vdW-DF-cx gives the rubidium antimonide RbSb (P2$_{1}$2$_{1}$2$_{1}$) an E$_{form}$ of -0.45 eV per atom. When RbSb (P212121) is measured, the formation enthalpy is -100 kJ/mol (298.15 K, National Bureau of Standards selected value).
PBEsol gives rhombohedral indium monoselenide an E$_{form}$ of -0.48 eV per atom. In experiments on InSe (R3m), the formation enthalpy is -0.6115 eV/atom (rhombohedral, 298 K).
r²SCAN predicts that the lanthanum gold antimonide LaAuSb$_{2}$ (P4/nmm) has an E$_{form}$ of -0.86 eV per atom.
HSE06, corrected for spin-orbit coupling gives Pb$_{5}$S$_{2}$I$_{6}$ (C2/m) an E$_{form}$ of -0.58 eV per atom.
B3LYP predicts that Rb$_{3}$Ta$_{2}$AsS$_{11}$ (Cc) has an E$_{form}$ of -0.98 eV per atom.
HSEsol gives C15 LaRu$_{2}$ an E$_{form}$ of -0.10 eV per atom.
PBE gives Ru3Sn7 (Im-3m) an E$_{form}$ of -0.18 eV per atom.
r2SCANh gives NiSO4·H2O (C2/c) an E$_{form}$ of -1.42 eV per atom.